Benchmark for Ho6Co2Ga (Immm)

Volume
- calculated, PBE: 23.72 Å³/atom
- calculated, r2SCAN: 23.67 Å³/atom
- measured: 23.72 Å³/atom (diffraction)